Simulation summary

* hexagonal 4H-SiC with Al at a doping level of 10^18.5 cm⁻³ (growth conditions: 2200 °C, anion share 1): VASP (PBEsol with hybrid band edges) (remark: in holes, at the solubility limit) log10 of the maximum achievable doping in cm⁻³ 18.02
* F–Si–O–Si(CH2)(O)–NH2 dimer under +0.5% strain: DFT (PBE) sum of the strain and steric energies 1.14 eV per dimer, ionization energy (IE) 4.22 eV
* rock salt LuS: r²SCAN+rVV10 ΔHf -2.12 eV/atom; vs measured: formation enthalpy -416.6 kJ/mol (powder, 298 K, Knudsen effusion mass spectrometry with Gibbs-Duhem integration)
* BaTh4Pt5 (space group Cmcm), (010) surface: r²SCAN+rVV10 γ_surf 0.36 J/m²
* GaAs, doped with 10^20.6 cm⁻³ Be, grown at 1000 °C with anion share 0.67: VASP (PBEsol with hybrid band edges) log10 of the hole concentration in cm⁻³ 20.34, acceptor binding energy 0.0202 eV, decimal logarithm of the solubility in atoms per cubic centimetre 20.71, supersaturation of the dopant -0.0237 eV
* (321)-oriented Nb surface: DFT (PBE) γ_surf 2.28 J/m²; vs measured: Nb (Im-3m): mean surface energy 2.1 J/m² (high temperature, printed temperature unit doubtful)
* YTaON2 (space group Cc): DFT (r2SCAN) B0 180 GPa
* NbCd3 (space group #221): DFT (r2SCAN) mean atomic volume 19.5 Å³ per atom; vs measured: volume 18.72 Å³/atom (diffraction)
* (Zn, Ag)-codoped CuGaSe2 (10^16 and 10^20.4 cm⁻³, respectively) annealed at 400 °C following growth at 950 °C with anion share 1, copper share 1 and a hydrogen partial pressure of 10^−2 bar: our DFT code (r²SCAN) acceptor binding energy 0.0408 eV
* NbNi4Ir (space group F-43m): DFT (PBE) largest local moment 0.23 μ_B, saturation magnetization 0.15 T, magnitude of the spin polarization at the Fermi level 15 %, energy gain of the FM state over the most stable alternative spin configuration 1 meV per magnetic atom
* NiRhAs (space group #129): DFT (r2SCAN) crystallographic density Dx 10.01 g/cm3, decomposition energy (negative if stable) -42 meV per atom, cohesion energy 4.75 eV/atom, electronic DOS g(EF) 0.14 per eV per atom; vs measured: density 10.09 g/cm³ (zaccariniite, Cu2Sb type, synthetic, directly measured)
* (100)-oriented PdSnF8 surface (space group #5): r²SCAN+rVV10 ionisation energy I at the semilocal level 10.29 eV, semilocal EA 9.13 eV
* Rb2SiS3 (space group #12), P substituting for S (PS): the study of a defect (r²SCAN+rVV10, against HSE06's band edges) defect formation energy for a midgap Fermi level, minimized over the allowed atomic chemical potentials 0.82 eV
* Rb4TiO4 (space group #114): DFT (r2SCAN) crystallographic density Dx 3.94 g/cm3, decomposition energy (negative if stable) 36 meV per atom, cohesion energy 4.30 eV/atom
* Sc2Pt (space group #62), H interstitial (H_i): DFT (r2SCAN) Eb of one added H atom 0.49 eV, V(host + one H atom) − V(host) 1.0 Å³, change in total magnetization of the cell upon insertion of one H atom 0.00 μ_B
* L12 Zr3Al: DFT (r2SCAN) net magnetization 0.00 μ_B/atom